Computed values

| compound | space group | system | functional | computed band gap [eV] | experiment |
|---|---|---|---|---|---|
| InGaSSe | P-6m2 | -3% uniaxial strain along [0001] | GW (G0W0 from PBE) | 1.08 | - |
| Zn3In2S6 | P3m1 | +3.6% biaxial strain in the (0001) plane | LDA | 0.44 | Zn3In2S6 (P3m1): optical gap 2.74 eV (extrapolated as for an indirect gap, at room temperature, by diffuse reflectance, on a powder) |
| anatase TiO<sub>2</sub> | - | - | PBE | 2.10 | band gap 3.21 eV (anatase, indirect) |
| SnSiGe<sub>2</sub>O<sub>8</sub> | C2/m, No. 12 | C2/m site ordering, fraction of unlike pairs = 67% | HSE06@PBE | 3.83 | - |
| lead tin hafnium oxide (Pb<sub>2</sub>SnHfO<sub>6</sub>) | R3m, No. 160 | - | PBEsol | 2.88 | - |
| TiSiC<sub>2</sub> | P3m1, No. 156 | - | HSE06 | 1.68 | - |
| sodium silver chloride (NaAgCl<sub>2</sub>) | P4/mmm, No. 123 | - | r2SCAN | 1.88 | - |
| Ge3HfO8 | Immm | +1.5% uniaxial strain along [010], other dimensions held | HSE06@PBE | 3.19 | - |
| Si<sub>2</sub>CSn | R3m, No. 160 | under an applied pressure of 8 GPa | rev-vdW-DF2 | 0.00 | - |
| hexagonal CdTe | P6<sub>3</sub>mc, No. 186 | (0001) biaxial strain, ε = +1.6% | HSE06@PBE | 1.46 | CdTe (P63mc): band gap 1.47 eV (film, UV-Vis absorption) |
| BiSbGa2Te6 | - | sheet, +6% biaxial strain in its plane | HSE06@PBE | 0.79 | - |
| As2Sb2SeTe5 | - | sheet | HSE06 | 0.63 | - |